{"compound": "barium magnesium tin sulfide BaMgSnS4", "space_group": "I-4, tetragonal", "method": "r²SCAN", "hole mass in the heaviest direction [mₑ]": 2.25, "density-of-states mass of the holes [mₑ]": 1.36, "holes' distance to the next band at their edge [eV]": 0.36, "holes' least distance to the next band, among the states near their edge [eV]": 0.27, "ratio of the heavier carrier's mean mass to the lighter one's": 1.59, "mean mass of the heavier carrier [mₑ]": 1.36}
{"compound": "strontium tin oxide SrSnO3", "space_group": "Imma, orthorhombic", "method": "r²SCAN", "hole mass in the heaviest direction [mₑ]": 3.25, "holes' distance to the next band at their edge [eV]": 0.54, "least vertical distance from the electrons' band to the next, near its edge [eV]": 3.79, "holes' least distance to the next band, among the states near their edge [eV]": 0.14}
{"compound": "CsAuO2", "space_group": "Cmcm", "method": "r²SCAN", "hole mass in the heaviest direction [mₑ]": 27.03, "holes' distance to the next band at their edge [eV]": 0.21, "electrons' least distance to the next band, among the states near their edge [eV]": 0.00, "holes' least distance to the next band, among the states near their edge [eV]": 0.00, "distance from the electrons' edge to the other spin's [eV]": 0.00, "distance from the holes' edge to the other spin's [eV]": 0.00}
{"compound": "Ag2BrCl", "space_group": "R-3m, rhombohedral", "method": "r²SCAN", "hole mass in the heaviest direction [mₑ]": 0.88, "holes' distance to the next band at their edge [eV]": 0.00, "electrons' least distance to the next band, among the states near their edge [eV]": 2.96, "holes' least distance to the next band, among the states near their edge [eV]": 0.00}
{"compound": "PbSn2GeS4", "space_group": "Pmc21", "method": "r²SCAN", "hole mass in the heaviest direction [mₑ]": 1.36, "holes' distance to the next band at their edge [eV]": 0.42, "electrons' least distance to the next band, among the states near their edge [eV]": 0.14, "holes' least distance to the next band, among the states near their edge [eV]": 0.19, "greatest mass of either carrier in any direction [mₑ]": 1.36}
{"compound": "Ac2MgSnO6", "space_group": "R-3", "method": "r²SCAN", "hole mass in the heaviest direction [mₑ]": 2.47, "holes' distance to the next band at their edge [eV]": 0.27, "electrons' least distance to the next band, among the states near their edge [eV]": 0.73, "holes' least distance to the next band, among the states near their edge [eV]": 0.08, "distance from the electrons' edge to the other spin's [eV]": 0.00, "distance from the holes' edge to the other spin's [eV]": 0.00}
{"compound": "NaMn2SbSe", "space_group": "I4mm, tetragonal", "method": "r2SCAN+rVV10", "hole mass in the heaviest direction [mₑ]": 17.19, "holes' distance to the next band at their edge [eV]": 0.66, "electrons' least distance to the next band, among the states near their edge [eV]": 0.10, "holes' least distance to the next band, among the states near their edge [eV]": 0.56}
{"compound": "LiSiON", "space_group": "Pca21", "method": "r²SCAN", "hole mass in the heaviest direction [mₑ]": 4.79, "holes' distance to the next band at their edge [eV]": 0.01, "electrons' least distance to the next band, among the states near their edge [eV]": 1.03, "holes' least distance to the next band, among the states near their edge [eV]": 0.00}
{"compound": "NiCr2S4", "space_group": "C2/m", "method": "r2SCAN+rVV10", "hole mass in the heaviest direction [mₑ]": 3.30, "holes' distance to the next band at their edge [eV]": 0.89, "electrons' least distance to the next band, among the states near their edge [eV]": 0.89, "holes' least distance to the next band, among the states near their edge [eV]": 0.16}
{"compound": "barium telluride BaTe", "space_group": "Pm-3m, cubic", "method": "r2SCAN+rVV10", "hole mass in the heaviest direction [mₑ]": 0.33, "holes' distance to the next band at their edge [eV]": 2.09, "electrons' least distance to the next band, among the states near their edge [eV]": 0.00, "holes' least distance to the next band, among the states near their edge [eV]": 1.90}
{"compound": "ZnAu2SiSe4", "space_group": "I-4, tetragonal", "method": "r2SCAN+rVV10", "hole mass in the heaviest direction [mₑ]": 0.77, "holes' distance to the next band at their edge [eV]": 0.22, "electrons' least distance to the next band, among the states near their edge [eV]": 1.92, "holes' least distance to the next band, among the states near their edge [eV]": 0.14, "mean mass of the heavier carrier [mₑ]": 0.67}
{"compound": "SrSiN2", "space_group": "P21/c, monoclinic", "method": "r²SCAN", "hole mass in the heaviest direction [mₑ]": 7.59, "holes' distance to the next band at their edge [eV]": 0.31, "least vertical distance from the electrons' band to the next, near its edge [eV]": 0.49, "holes' least distance to the next band, among the states near their edge [eV]": 0.13}
{"compound": "HfSeS", "space_group": "F-43m, cubic", "method": "r2SCAN+rVV10", "hole mass in the heaviest direction [mₑ]": 0.71, "holes' distance to the next band at their edge [eV]": 0.00, "limited density-of-states mass of the electrons [mₑ]": 0.50}
{"compound": "strontium cadmium zinc oxide SrCdZnO3", "space_group": "Cmcm, orthorhombic", "method": "r²SCAN", "hole mass in the heaviest direction [mₑ]": 4.42, "holes' distance to the next band at their edge [eV]": 0.25, "electrons' least distance to the next band, among the states near their edge [eV]": 1.71, "holes' least distance to the next band, among the states near their edge [eV]": 0.00}
{"compound": "CaMg2Bi2", "space_group": "P-3m1", "method": "r2SCAN+rVV10", "hole mass in the heaviest direction [mₑ]": 0.73, "holes' distance to the next band at their edge [eV]": 0.12, "electrons' least distance to the next band, among the states near their edge [eV]": 0.75, "holes' least distance to the next band, among the states near their edge [eV]": 0.04, "mean mass of the heavier carrier [mₑ]": 0.31, "contrast between the electrons' and the holes' directions": 33.8, "measured": "hole mass 0.46 m_e (single crystal, density-of-states mass from room-temperature Seebeck and Hall data)"}
{"compound": "sodium lead oxide Na2Pb2O3", "space_group": "C2/m, monoclinic", "method": "r²SCAN", "hole mass in the heaviest direction [mₑ]": 4.35, "holes' distance to the next band at their edge [eV]": 0.32, "electrons' least distance to the next band, among the states near their edge [eV]": 0.47, "holes' least distance to the next band, among the states near their edge [eV]": 0.04, "distance from the electrons' edge to the other spin's [eV]": 0.00, "distance from the holes' edge to the other spin's [eV]": 0.00}
{"compound": "Nb3TeI7", "space_group": "P3m1", "method": "r2SCAN+rVV10", "hole mass in the heaviest direction [mₑ]": 5.27, "holes' distance to the next band at their edge [eV]": 0.00, "electrons' least distance to the next band, among the states near their edge [eV]": 0.79, "holes' least distance to the next band, among the states near their edge [eV]": 0.00, "mean electron mass within the layers [mₑ]": 2.07}
{"compound": "lead hafnium oxide Pb2HfO4", "space_group": "P21/c, monoclinic", "method": "r²SCAN", "hole mass in the heaviest direction [mₑ]": 6.30, "holes' distance to the next band at their edge [eV]": 0.21, "electrons' least distance to the next band, among the states near their edge [eV]": 0.51, "holes' least distance to the next band, among the states near their edge [eV]": 0.10}
{"compound": "Tl3SeI", "space_group": "R-3, rhombohedral", "method": "r2SCAN+rVV10", "hole mass in the heaviest direction [mₑ]": 1.76, "holes' distance to the next band at their edge [eV]": 0.53, "electrons' least distance to the next band, among the states near their edge [eV]": 1.06, "holes' least distance to the next band, among the states near their edge [eV]": 0.42, "mean mass of the heavier carrier [mₑ]": 0.44}
{"compound": "beta-Ga2Se3", "method": "r2SCAN+rVV10", "hole mass in the heaviest direction [mₑ]": 4.15, "holes' distance to the next band at their edge [eV]": 0.23, "electrons' least distance to the next band, among the states near their edge [eV]": 0.43, "holes' least distance to the next band, among the states near their edge [eV]": 0.15}
{"compound": "Ag3SI", "space_group": "R3, rhombohedral", "method": "r2SCAN+rVV10", "hole mass in the heaviest direction [mₑ]": 1.27, "holes' distance to the next band at their edge [eV]": 0.71, "electrons' least distance to the next band, among the states near their edge [eV]": 1.65, "holes' least distance to the next band, among the states near their edge [eV]": 0.42, "mean mass of the heavier carrier [mₑ]": 1.27}
{"compound": "lithium hafnium bromide Li2HfBr6", "space_group": "C2/m, monoclinic", "method": "r2SCAN+rVV10", "hole mass in the heaviest direction [mₑ]": 8.02, "holes' distance to the next band at their edge [eV]": 0.31, "electrons' least distance to the next band, among the states near their edge [eV]": 0.11, "holes' least distance to the next band, among the states near their edge [eV]": 0.21, "distance from the electrons' edge to the other spin's [eV]": 0.00, "distance from the holes' edge to the other spin's [eV]": 0.00}
{"compound": "AgHgSI", "space_group": "Pna21, orthorhombic", "method": "r2SCAN+rVV10", "hole mass in the heaviest direction [mₑ]": 6.04, "holes' distance to the next band at their edge [eV]": 0.05, "electrons' least distance to the next band, among the states near their edge [eV]": 1.04, "holes' least distance to the next band, among the states near their edge [eV]": 0.00}
{"compound": "Ga2Te2Se", "space_group": "Cc, monoclinic", "method": "r2SCAN+rVV10", "hole mass in the heaviest direction [mₑ]": 1.57, "holes' distance to the next band at their edge [eV]": 0.01, "electrons' least distance to the next band, among the states near their edge [eV]": 0.01, "holes' least distance to the next band, among the states near their edge [eV]": 0.00}
{"compound": "lutetium indium gallium oxide LuInGa2O6", "space_group": "P-1, triclinic", "method": "r²SCAN", "hole mass in the heaviest direction [mₑ]": 14.91, "holes' distance to the next band at their edge [eV]": 0.11, "electrons' least distance to the next band, among the states near their edge [eV]": 3.06, "holes' least distance to the next band, among the states near their edge [eV]": 0.04}
{"compound": "vacancy-ordered double perovskite Cs2TeI6", "method": "r2SCAN+rVV10", "hole mass in the heaviest direction [mₑ]": 1.32, "holes' distance to the next band at their edge [eV]": 0.00, "electrons' least distance to the next band, among the states near their edge [eV]": 1.27, "holes' least distance to the next band, among the states near their edge [eV]": 0.00, "mean mass of the heavier carrier [mₑ]": 1.32}
{"compound": "bismuth tin sulfide Bi2Sn2S5", "space_group": "P-3m1, trigonal", "method": "r2SCAN+rVV10", "hole mass in the heaviest direction [mₑ]": 0.61, "holes' distance to the next band at their edge [eV]": 1.60, "electrons' least distance to the next band, among the states near their edge [eV]": 0.77, "holes' least distance to the next band, among the states near their edge [eV]": 0.58, "mean hole mass within the layers [mₑ]": 0.61}
{"compound": "Ba2ZnTeO6", "space_group": "Fm-3m, cubic", "method": "r²SCAN", "hole mass in the heaviest direction [mₑ]": 2.21, "holes' distance to the next band at their edge [eV]": 0.00, "least vertical distance from the electrons' band to the next, near its edge [eV]": 4.15, "holes' least distance to the next band, among the states near their edge [eV]": 0.00, "distance from the electrons' edge to the other spin's [eV]": 0.00, "distance from the holes' edge to the other spin's [eV]": 0.00}
{"compound": "AgP8I", "space_group": "Pm", "method": "r²SCAN", "hole mass in the heaviest direction [mₑ]": 4.43, "holes' distance to the next band at their edge [eV]": 0.76, "electrons' least distance to the next band, among the states near their edge [eV]": 0.31, "holes' least distance to the next band, among the states near their edge [eV]": 0.63, "distance from the electrons' edge to the other spin's [eV]": 0.00, "distance from the holes' edge to the other spin's [eV]": 0.00}
{"compound": "CuAlGeSiAs4", "space_group": "I-4, tetragonal", "method": "r²SCAN", "hole mass in the heaviest direction [mₑ]": 0.40, "holes' distance to the next band at their edge [eV]": 0.00, "electrons' least distance to the next band, among the states near their edge [eV]": 0.22, "holes' least distance to the next band, among the states near their edge [eV]": 0.00, "mean mass of the heavier carrier [mₑ]": 0.50}
{"compound": "CsVI3", "space_group": "Pm-3m", "method": "r2SCAN+rVV10", "hole mass in the heaviest direction [mₑ]": 3.10, "holes' distance to the next band at their edge [eV]": 0.00, "electrons' least distance to the next band, among the states near their edge [eV]": 0.05, "holes' least distance to the next band, among the states near their edge [eV]": 0.00}
{"compound": "takedaite (Ca3(BO3)2)", "method": "r2SCAN+rVV10", "hole mass in the heaviest direction [mₑ]": 14.89, "holes' distance to the next band at their edge [eV]": 0.29, "electrons' least distance to the next band, among the states near their edge [eV]": 0.84, "holes' least distance to the next band, among the states near their edge [eV]": 0.00, "distance from the electrons' edge to the other spin's [eV]": 0.00, "distance from the holes' edge to the other spin's [eV]": 0.00}